DFT results

compound  space group  case  experiment  method  remark  result
ZrSnS₂Se₂  P2/m, no. 10  nanosheet, 1-layer slab  -  PBE+D3(BJ)  doubtful  electronic density of states near the Fermi level (within about 0.2 eV) 0.124 states/eV per atom
Ba₃Zn₂As₄(010) slab  C2/m, no. 12  thickness t = 9.0 Å  -  HSE06  -  theoretical direct band gap 0.753 eV
TaNb₂C₃(101̄0) slab  P3̄m1, no. 164  thickness t = 5.4 Å  -  PET-OMat-S (machine-learned potential)  -  γ_surf 2.91 J/m2
PdNiGeSi  P2₁/m, no. 11  -  -  PBE  -  theoretical energy band gap 0.00 eV
lanthanum yttrium oxide  P3̄m1, no. 164  substitutional N on the O site (N_O) (next to 4 Y), on 1 of 18 sublattice sites  -  r²SCAN+D3(BJ)-ATM  -  total spin magnetic moment of the cell 1 μB; highest spin magnetic moment among all atomic sites 0.611 μB
L12 ZrIr₃(111) slab  Pm3̄m, no. 221  thickness t = 11.5 Å  -  PBEsol  -  electronic density of states near the Fermi level (within about 0.2 eV) 1.020 states/eV per atom
HFeSe₂(010) slab  Pnnm, no. 58  thickness t = 8.9 Å  -  LDA  doubtful  theoretical energy band gap 0.00 eV
titanium dioxide(B)  C2/m, no. 12  -  TiO2 (P42/mnm): volume = 10.40 Å³/atom (diffraction)  r2SCAN  -  mean atomic volume 12.0 Å³ per atom
barium titanate  Cmm2, no. 35  neutral O vacancy (V_O) (5-fold site), 40-atom simulation cell, +2.4% equibiaxial strain parallel to (110)  -  PBE  doubtful: the moment doesn't fit the electron count, so bands are partly filled on this k-mesh  total spin magnetic moment of the cell 1.77 μB; highest spin magnetic moment among all atomic sites 0.253 μB
HgZnS₂  P3m1, no. 156  -  -  PBE  -  theoretical direct band gap 0.361 eV
HfZrS₃Te  P3m1, no. 156  -  -  LDA  -  electronic density of states near the Fermi level (within about 0.4 eV) 0.210 states/eV per atom
V3Sb2  R-3m  -  band gap = 0 eV (a metal, no gap)  r2SCAN  -  theoretical energy band gap 0.00 eV
WMo2  P-3m1  -  -  PBEsol  -  electronic density of states near the Fermi level (within about 0.4 eV) 0.574 states/eV per atom
CoNiAl₂(110) slab  P4/mmm, no. 123  thickness t = 8.0 Å  -  r2SCAN  -  theoretical energy band gap 0.00 eV
BiSbTe₃  -  neutral Te vacancy (V_Te) (next to 1 Bi and 2 Sb) in a sheet, supercell size: 20 atoms  -  HSEsol  doubtful  CBM depth below vacuum 4.44 eV
Ti₂V₂CN  C2/m, no. 12  -  -  PBEsol  -  a-axis lattice constant 9.033 Å; lattice constant b 6.795 Å; lattice parameter c 5.947 Å; ρ_calc 5.399 g/cm3; average nearest-neighbor distance 2.007 Å; conventional-cell β 131.1 degrees
InAlP₂  P4̄m2, no. 115  -  Al0.5In0.5P (alloy, F-43m): smallest direct gap = 2.61 eV (film, 6e+17 carriers per cm³, p-type cladding layer in laser structure, photoreflectance)  HSE06  -  theoretical largest energy gap near the Fermi level 2.155 eV; theoretical gap between the highest occupied and lowest unoccupied levels 2.155 eV
NiCu₂  -  (111) surface slab, ~13 Å thick, outermost Cu replaced by Pt  -  PBE  -  average nearest-neighbor distance 2.366 Å; distance between the outermost atomic planes 11.01 Å; minimum distance d_min from a substitution site to any atom in the rest of the slab 2.337 Å
Tl₂AlInSe₄  I4̄2m, no. 121  -  -  HSE03  doubtful: it includes the strain energy of another functional's geometry  enthalpy of mixing ΔH_mix from the I4/mcm end members TlInSe₂ and TlAlSe₂ 1.168 meV/atom
HfZrS6  Pm  sheet, 2 layers  -  PW91  -  theoretical energy band gap 0.94 eV
TiNbSi2  Immm  -  -  PBE  -  mean atomic volume 15.3 Å³ per atom
molybdenum diselenide  -  neutral Se on the Mo site (Se_Mo) in a sheet, supercell size: 36 atoms  -  PBEsol  -  theoretical largest energy gap near the Fermi level 0.496 eV; theoretical gap between the highest occupied and lowest unoccupied levels 0.299 eV
WMoO₆  Amm2, no. 38  neutral F at an interstitial site (Fᵢ), supercell size: 32 atoms  -  HSE06@PBE  -  theoretical largest energy gap near the Fermi level 1.177 eV; theoretical gap between the highest occupied and lowest unoccupied levels 1.177 eV; total spin magnetic moment of the cell 1.002 μB; highest spin magnetic moment among all atomic sites 0.333 μB
Al3InSb4  P-43m  -  -  GW (G0W0 from PBE)  -  theoretical energy band gap 1.24 eV
cesium germanium chloride  P2₁/m, no. 11  -  -  PBEsol  -  formation energy -1.40 eV per atom
CaCo₂S₄  Fd3̄m, no. 227  -  -  SCAN  -  mean atomic volume 18.4 Å³ per atom
K3GaO3  C2/m  Rb substituting for K (6-fold site), 1 in 12  -  PET-OMat-S+D3(BJ) (machine-learned potential)  -  substitutional energy 0.27 eV
MgZnSiO4  I212121  In substituting for Zn, 1 in 4  -  PBEsol  -  a-axis lattice constant 6.533 Å; lattice constant b 6.973 Å; lattice parameter c 7.237 Å; average nearest-neighbor distance at the 4-coordinate dopant site 2.182 Å; change in cell volume per atom 3.815 %
TaW₅Nb₂C₆  Pm, no. 6  -  -  PET-OMat-S (machine-learned potential)  -  isotropic aggregate V_S 3.060 km s⁻¹; θ_D from the mean sound velocity 447.9 K
Mg3ZnSi4O12  C2  -  -  PBEsol  -  effective mass of electrons 0.44 mₑ
Mn₂NiZn  P4/mmm, no. 123  -  -  PBEsol  -  bulk elastic modulus 137 GPa
V4GaS8  F-43m  (001) surface, 14.4 Å film  -  r2SCAN  -  electronic density of states near the Fermi level (within about 0.2 eV) 0.131 states/eV per atom; spin polarization near E_F -90.19 %; highest spin magnetic moment among all atomic sites 1.454 μB